Calculated properties

Compound; Space group; Case; expt.; Theory; Result
In2BiSb; I-42d; -; -; r²SCAN+rVV10; V/N 36 A^3/atom
BaSiO3; P212121; -; -; r²SCAN+rVV10; "crystal elongation from the Wulff construction 1.1; flatness of the Wulff polyhedron 1.44; dominant facet family's share of the equilibrium crystal shape (ECS) area 38 %; mean specific surface energy of the Wulff polyhedron 0.82 J/m²; E_f of a 5 nm nanoparticle -3.164 eV/atom; equilibrium morphology sphericity 0.88"
Li2BaSrP2; P-3m1; -; -; HSE06; "calculated minimum vertical gap between the valence and conduction bands 1.85 eV; calculated E_g (with SOC) 1.65 eV; density 3.52 g cm⁻³; energy above the lowest-energy combination of other phases 0 meV/atom"
Bi2MgO4; P21/c; -; -; r²SCAN+rVV10; V/N 15 A^3/atom
Ba2ScZrO5F; P4mm; -; -; HSE06; calculated E_g 4.4 eV
TaSi2AsP3; Pnma; (100) surface; -; r2SCAN; electron work function 5.3 eV
Ba3Y4O9; R3; -; -; HSE06; net magnetization 0.0 μB/atom
PaIr3; Pm-3m; (211) surface; -; r2SCAN; electron work function 4.1 eV
KAc3GeTe3; I4_132; -; -; a fit to the RPA's screening (on r²SCAN's bands); inverse screening radius 1.16 Å⁻¹
Si2Te3Se; I-4; Sb atom occupying a Te lattice site; -; the study of a defect (r²SCAN, along one configuration coordinate); "room-temperature spectral width of the acceptor emission 0.32 eV; HR factor of the defect 11.7"
BaGdO2F; Imma; -; -; r²SCAN+U, at the ground state's structure; estimated depth of the Ce³⁺ 5d level below the conduction band edge 0.08 eV
wurtzite BP; -; -; BP (F-43m): volume = 11.68 Å³/atom (diffraction); HSE06; V/N 12 A^3/atom
Ca2AsI; R-3m; -; volume = 31.10 Å³/atom (diffraction); r2SCAN; V/N 31 A^3/atom
Mg4TeSe3; I-42m; Li atom occupying a Mg lattice site; -; r²SCAN+rVV10, against HSE06's band edges; "acceptor transition level relative to the valence band maximum 1.27 eV; deepest defect level measured from the nearest band edge 1.27 eV; acceptor PL peak energy 1.41 eV; classical capture barrier height in the configuration coordinate diagram 0.78 eV"
Ge3Nb8SiTe16; P-1; (100) surface; -; r²SCAN+rVV10; ionisation energy 4.6 eV
Ni3(Se2O7)(SeO4)2; C2/m; -; -; r²SCAN+U+rVV10; net magnetization 0.0 μB/atom
NaPd3Si2; P6/mmm; -; -; r2SCAN; net magnetization 0.0 μB/atom
Ba3Sn2(BO3)3Br; C222_1; -; -; G₀W₀@r²SCAN; calculated E_g (G0W0) 4.66 eV
MgNi2(BO3)2; Pnnm; -; -; r²SCAN+U; "density 4.28 g cm⁻³; energy above the lowest-energy combination of other phases 18 meV/atom"
Bi2S3; R-3m; neutral Bi vacancy defect; -; r2SCAN; vacancy-induced change in total magnetic moment 1 Bohr magnetons
YZr2O5Cl; P21/c; -; -; r2SCAN; B_0 62 GPa
PbTiI6; P-3m1; -; -; r²SCAN+rVV10; V/N 44 A^3/atom
LiSiB6; R-3m; -; -; r2SCAN; net magnetization 0.0 μB/atom
CdSnAs2; P-4m2; face: (0 0 1); -; r²SCAN+rVV10; "mean specific surface energy of the Wulff polyhedron 0.65 J/m²; dominant facet family's share of the equilibrium crystal shape (ECS) area 27 %; flatness of the Wulff polyhedron 1.12; crystal elongation from the Wulff construction 1; equilibrium morphology sphericity 0.96; E_f of a 5 nm nanoparticle -0.015 eV/atom"
Be7Si7B2As16; P-4; H at an interstitial site; -; the study of a defect (r²SCAN, against HSE06's band edges); defect formation energy E_f (E_F at midgap, most favorable chemical potentials) 1.46 eV
NiHf3S6; P31m; -; -; r2SCAN; V/N 20 A^3/atom
CsNaGe2O5; P2_1/c; -; -; HSE06; V/N 17 A^3/atom
Pd2AuIn; P4/mmm; -; -; r2SCAN; "density 13.11 g cm⁻³; energy above the lowest-energy combination of other phases -41 meV/atom; cohesive energy E_c 3.98 eV/atom; Fermi-level density of states 0.18 per eV per atom"
3R-MoSe2; -; -; "MoSe2 (P63/mmc): cohesive energy = 4.55 eV per atom (heats of formation); MoSe2 (hexagonal, P63/mmc): density = 6.9 g/cm³ (298 K)"; r²SCAN+rVV10; "density 6.79 g cm⁻³; energy above the lowest-energy combination of other phases -238 meV/atom; cohesive energy E_c 4.53 eV/atom"
gurimite (Ba3V2O8); -; H at an interstitial site; -; the study of a defect (r²SCAN, against HSE06's band edges); defect formation energy E_f (E_F at midgap, most favorable chemical potentials) 0.41 eV
Ba5Ge5N2; Imm2; -; -; r²SCAN+rVV10; V/N 26 A^3/atom
ScTiNb2C3N; P2_1/m; -; -; r2SCAN; B_0 270 GPa